DFT results

When Ca$_3$La$_3$Ge$_4$ (space group Amm2) is calculated with DFT-r2SCAN, the interband ε2 (0.5 eV) is 14, the interband ε2 (0.75 eV) is 8.5, the interband ε2 (1 eV) is 11, the interband ε2 (1.25 eV) is 15, the interband ε2 (1.5 eV) is 19 and the interband ε2 (2 eV) is 18.

When C$_{10}$H$_6$CrO$_5$ (space group P$\bar{1}$) is calculated with r²SCAN+rVV10, the volume is 10.6 Å³/atom. In the lab, it shows a volume of 11.36 Å³/atom (208 K, diffraction).